Simulation summary

rigid-ion Morse (force field) predicts that rutile tin dioxide has a GH of 116.7 GPa, a Hill Young's modulus EH of 296.1 GPa, a stiffness matrix element C11 of 302.1 GPa, a stiffness matrix element C12 of 188.0 GPa, a stiffness matrix element C13 of 131.3 GPa and a stiffness matrix element C33 of 421.6 GPa. Experimentally, SnO2 (P42/mnm) has a shear modulus of 101.8 GPa (rutile), a Young's modulus of 262 GPa (single crystal, Voigt-Reuss-Hill average of ultrasonic elastic constants), a C11 of 262 GPa (single crystal, ultrasonic pulse superposition), a C12 of 177 GPa (single crystal, ultrasonic pulse superposition), a C13 of 155.5 GPa (cassiterite (rutile structure), 298 K) and a C33 of 449.6 GPa (cassiterite (rutile structure), 298 K). PBEsol gives ordered RuGe0.25Si0.75 (R3) an enthalpy of formation of -0.59 eV atom⁻¹. PBE gives ordered W0.5Mo0.5N (P-3m1) a unit cell dimension a of 2.857 Å, a cell length c of 5.751 Å, a density of 12.57 g/cm3, an average nearest-neighbor distance of 2.186 Å, a minimum first-shell distance around Mo of 2.193 Å and a longest Mo–neighbour distance in the first coordination sphere of 2.193 Å. SevenNet-0 (machine-learned potential) gives C4CaZr (P-1) a mean atomic volume of 13.3 Å^3/atom. PBEsol predicts that a free-standing 2D crystal of ordered AlSe0.5S0.5 (+3% biaxial strain in its plane) has an ionization potential (IP) of 5.92 eV. rev-vdW-DF2 gives B2 HfRu (remark: without LO-TO splitting) an ω_max(Γ) of 161 cm⁻¹. MACE-MPA-0 (machine-learned potential) predicts that InGaScSb3 (I4mm) has a lowest zone-center optical phonon frequency (negative if imaginary) of 29.20 cm⁻¹. MACE-MPA-0 (machine-learned potential) gives Pd3Ag (I4/mmm) a stiffness matrix element C44 of 64.88 GPa and a Poisson's ratio (Voigt–Reuss–Hill average) of 0.349. optB88-vdW predicts that BiO6Sr2Ta (R-3) (+1% biaxial strain in the (0001) plane) has a mean atomic volume of 15.2 Å^3/atom. AM05 predicts that CoOPdS (R3m) (+1.2% uniaxial strain along [0001]) has a mean atomic volume of 12.6 Å^3/atom. LDA predicts that SnGeGaSb3Te8 (Pm) (-1.2% uniaxial strain along [010]) has a near-Fermi-level density of states (DOS, window half-width ≈ 0.4 eV) of 0.386 states/eV per atom and a uniaxial normal stress (compression negative) of -0.651 GPa. PBE predicts that LuNaO6Ti2 (Amm2) has a lowest zone-center optical phonon frequency (negative if imaginary) of -80.32 cm⁻¹. r²SCAN+rVV10 gives ordered Ge0.125Si0.875C (R3m) (-0.8% biaxial strain in the (0001) plane) a mean atomic volume of 10.3 Å^3/atom. SevenNet-0 (machine-learned potential) gives ordered Ba0.5Sr0.5HfO3 (Fm-3m) a longitudinal wave speed cL in a polycrystal of 6.183 km s⁻¹, an isotropic aggregate VS of 3.559 km s⁻¹ and a Debye temperature derived from elastic moduli of 482.3 K. MEAM (force field) gives Co3Fe4Mn (Cmm2) (-1.5% biaxial strain in the (001) plane) a mean atomic volume of 11.3 Å^3/atom. TPSS gives ordered CGe1.5Si3.5 (Cm) (remark: doubtful: it includes the strain energy of another functional's geometry) an enthalpy of formation of 0.46 eV atom⁻¹. PBE predicts that CaO6PbRu2 (I-42m) (-1% uniaxial strain along [100]) has a net magnetization of 0.34 Bohr magnetons per atom. r²SCAN predicts that a free-standing 2D crystal of AlGa5Se6 (+1.5% biaxial strain in its plane) (remark: doubtful) has an E_vac − E_CBM of 3.91 eV. PBEsol predicts that ordered Al2BiAs0.5Sb0.5 (P-42m) has a conduction-band effective mass of 0.03 m₀. PBE+D3(BJ) gives LaBiAl2O6 (P42/mcm) (remark: doubtful: it includes the strain energy of another functional's geometry) a ΔE relative to the I-42m configuration of 1.109 meV atom⁻¹. PBE+U gives Li2MnS2O8 (P21/c) a maximum local spin moment of 4.660 μ_B. When it is measured, the ordered moment is 4.59 μB (for Mn, 1.85 K, neutron powder diffraction). PBEsol predicts that natisite-type lithium titanium silicate (-0.75% biaxial strain in the (001) plane) has a perpendicular strain ε⊥ along the (001) normal of 1.049 %. PBE gives KLaO6Sn2 (P4/mmm) (remark: doubtful) a direction-averaged hole mass mh (harmonic mean) of 2.006 m₀. PET-OMat-S (machine-learned potential) predicts that Co9Fe (Amm2) (-3% uniaxial strain along [010]) has a mean atomic volume of 10.6 Å^3/atom. rev-vdW-DF2 predicts that alpha-tin monoxide (P4/nmm) (remark: without LO-TO splitting) has an ω_max(Γ) of 444 cm⁻¹. PBE predicts that Al2C4Nb3Ti3 (P-3m1) (-1.5% biaxial strain in the (10-10) plane) has a near-Fermi-level density of states (DOS, window half-width ≈ 0.4 eV) of 0.316 states/eV per atom, a total energy per atom referenced to zero strain of 8.027 meV atom⁻¹ and an average in-plane stress (σxx + σyy)/2 (tensile > 0) of -6.215 GPa. HSE06 predicts that a free-standing 2D crystal of ordered Mo0.5W0.5Se2 (remark: doubtful: the k-points may have missed a band edge, or a crossing of bands) has a computed lowest direct bandgap of 0.369 eV. MACE-MPA-0 (machine-learned potential) predicts that MnHg2Pb2 (Fmmm) has a GH of 17.64 GPa and a Hill Young's modulus EH of 45.17 GPa. PBEsol predicts that B1 cadmium oxide has a compression modulus of 146 GPa. Experimentally, it has a bulk modulus of 140 GPa. r²SCAN predicts that hcp copper (at 3 GPa) has a computed bandgap of 0.00 eV. Measurements on Cu (Fm-3m) at ambient pressure find a band gap of 0 eV (a metal, no gap). PBEsol predicts that AgCdMg2 (Fm-3m) (+2% uniaxial strain along [111]) has a near-Fermi-level density of states (DOS, window half-width ≈ 0.2 eV) of 0.278 states/eV per atom, an average Fermi velocity of 12.54 10⁵ m/s, a total energy per atom referenced to zero strain of 2.396 meV atom⁻¹ and a uniaxial normal stress (compression negative) of 2.212 GPa. GFN1-xTB (tight binding) gives Co3RuSi8 (C2/m) a compression modulus of 162 GPa.